- Na$_{2}$SrTeI$_{2}$ (P4/nmm): r²SCAN+rVV10 theoretical density 4.11 g/cm³, signed distance to the hull of all other phases (positive above) 12 meV atom⁻¹, cohesion energy 3.24 eV per atom
- Sc$_{3}$SiB$_{6}$ (Cmcm): DFT (r2SCAN) shear modulus 158 GPa, Young modulus 364 GPa
- HgZn$_{6}$Ge$_{7}$F$_{42}$ (R-3): DFT (r2SCAN) volume 12.0 Å3/atom
- BaCu2S2 (Pnma): DFT (r2SCAN) theoretical density 5.67 g/cm³, signed distance to the hull of all other phases (positive above) 3 meV atom⁻¹, cohesion energy 4.27 eV per atom
- RbGeCl3 (Pna21): r²SCAN+rVV10 volume 30.0 Å3/atom; vs expt.: RbGeCl3 (P21/m): volume = 30.86 Å³/atom (diffraction)
- Ca$_{3}$Mg$_{5}$F$_{16}$ (P2/c): hybrid DFT (HSE06) calculated smallest direct band-gap energy E$_{g}$,dir 9.35 eV
- Cu$_{2}$SiO$_{3}$ (Cmc2$_{1}$): DD-r²SCANH with spin-orbit coupling calculated energy band gap 3.86 eV
- Y5Os4Ge10 (P4/mbm): DFT (r2SCAN) K$_{0}$ 125 GPa
- InBrF$_{2}$ (I4$_{1}$/amd): r²SCAN+rVV10 volume 24.8 Å3/atom
- La16TbIr15O48 (P-1): r²SCANh (remark: 4f moments left out) net magnetization 0.00 μB per atom
- HfTi$_{2}$N$_{3}$ (C2/m), compare: mixture: BEEF-vdW against the same mixture relaxed again BEEF-vdW energy relative to the mixture of competing phases 29 meV atom⁻¹
- ZrSn$_{2}$N$_{4}$ (Imma): hybrid DFT (HSE06) calculated smallest direct band-gap energy E$_{g}$,dir 1.60 eV, bandgap calculated with spin–orbit coupling (SOC) 1.60 eV